Simulation summary

HfAu5 (Cmmm), (100) surface, 13.0 Å film / TASK / calculated energy gap 0.00 eV
InSbSe (Pm), isolated sheet, N = 2 layers / HISS / calculated energy gap 1.75 eV
Ag2Al2Mg6PdPtY6 (P-6) / HSEsol / calculated energy gap 0.00 eV
6H-PbI2 (P3m1), sheet, 3 layers / r2SCAN+D3(BJ) / calculated energy gap 2.76 eV [experimental value: PbI2 (R-3m): band gap 2.98 eV (film, 1 layer, scanning tunnelling spectroscopy)]
SbSe2 (P-1) / HSE06+D3 / calculated energy gap 1.30 eV
In3Ni (P42/mnm), (100) facet, thickness t = 10.1 Å / HSEsol / calculated energy gap 0.00 eV
Ta5TiW6 (Immm), (001) facet, thickness t = 6.8 Å / HSE06 / calculated energy gap 0.00 eV
TaSi2C3 (Cmc21), (110) surface, 9.8 Å film / HSE06 / calculated energy gap 0.00 eV